DFT results

| Crystal | Symmetry | Case | measured | Functional | Remark | Result |
|---|---|---|---|---|---|---|
| Hg2CdS3 | C2 | Bi on the Hg site (Bi_Hg), 1 in 8 | - | BEEF-vdW | - | substitution energy E_sub 0.5 eV |
| stannite SnZnAg2S4 | - | - | - | MACE-MPA-0 (machine-learned potential) | - | volume per atom 24 Å³ per atom |
| WTa | P-1 | neutral interstitial N atom (N_i), 32-atom cell | - | HSEsol | - | DOS within ~0.4 eV of EF 0.501 states/eV per atom |
| ZrSnTe4 | Cmc21 | - | - | r2SCAN+D3(BJ) | - | calculated Eg 0.4 eV |
| CuAg2Mg | I4/mmm | - | - | r²SCAN | - | a 4.051 Å; c 7.787 Å; density 7.892 g/cm^3; mean nearest-neighbour (NN) spacing 2.809 Å; shortest interatomic distance 2.809 Å |
| Ga2Pt2Ca(100) slab | I4/mmm | 4.1 Å film | - | optB88-vdW | doubtful | DOS within ~0.2 eV of EF 0.656 states/eV per atom |
| wurtzite-derived Zn2PN3 | - | Sb on the N site (Sb_N) (next to 1 P), 1 in 18 | undoped Zn2PN3 (Cmc21): band gap = 4.2 eV (powder, N K-edge X-ray emission and absorption spectroscopy) | HSE06 | - | calculated largest gap near EF 2.489 eV; calculated highest occupied to lowest unoccupied eigenvalue gap 2.489 eV |
| CuGdGe | P63/mmc | - | - | PET-OMat-S (machine-learned potential) | - | bulk elastic modulus 81 GPa |
| BiCa2Na3O6(001) slab | Fddd | 5.0 Å film | - | r²SCAN | - | IP 4.0 eV |
| La2Sr(110) slab | I4/mmm | 10.6 Å film | - | GGA-PBEsol | - | work function 2.7 eV |
| In2Sb4Se4Te5 | - | Ge on the Sb site (Ge_Sb) (site 3 of 4) in a sheet, 12.5% Ge | - | GGA-PBEsol | doubtful | work function 5.2 eV |
| ScHfZr6 | P-6m2 | - | - | r²SCAN | - | a 6.497 Å; c 5.119 Å |
| thortveitite-type Sc2Ge2O7 | C2/m | Ag on the Ge site (Ag_Ge), 1 in 6 | - | MS1 | - | total spin moment ms of the cell 1 Bohr magnetons; largest local spin magnetic moment μ_spin 0.530 Bohr magnetons |
| Sr4BiP2 | I-42d | - | - | HISS | - | DOS within ~0.4 eV of EF 0.601 states/eV per atom |
| NbTa3N5 | Cm | - | - | MS1 | doubtful: it includes the strain energy of another functional's geometry | Ta4N5–Nb4N5 mixing energy (I4/m endmembers as reference) -8.238 meV atom⁻¹ |
| ordered ScP0.5As0.5 | P63/mmc | neutral vacant P site (Va_P), 32-atom cell | - | r²SCAN | - | DOS within ~0.4 eV of EF 0.260 states/eV per atom |
| GaSb(0001) slab | R-3m | 14.2 Å film | GaSb (zincblende, F-43m): work function = 4.76 eV | LDA | - | work function 5.0 eV |
| VPtB | Cmcm | (001) surface, 10.2 Å film | - | r²SCAN | - | work function 4.6 eV |
| SnSrS2(010) slab | Pmn21 | 11.8 Å film | - | HSE06 | - | CBM depth below vacuum 2.0 eV |
| NiLu2BaO5 | Immm | - | - | v2-sregTM | - | magnetic moment 0.2 μ_B/atom |
| SrCsF3 | P4/mbm | neutral Sr antisite on the Cs site (Sr_Cs), 40-atom cell, from the pure elements | - | GGA-PBEsol | - | ΔEf 0.9 eV |
| GaTeSiAs | P3m1 | nanosheet, 3 layers | - | HSE06+D3 | - | mean nearest-neighbour (NN) spacing 2.453 Å; z_max − z_min of the atomic positions 21.47 Å; average spacing between adjacent layers 8.355 Å |
| Bi3AsSe2(010) slab | C2/c | 6.9 Å film | - | HSE06 | doubtful: it includes the strain energy of another functional's geometry | surface energy per unit area 0.4 J m-2 |
| Y4CN | Imma | - | - | GGA-PBEsol | - | elastic-constant Debye temperature TD 352.4 K |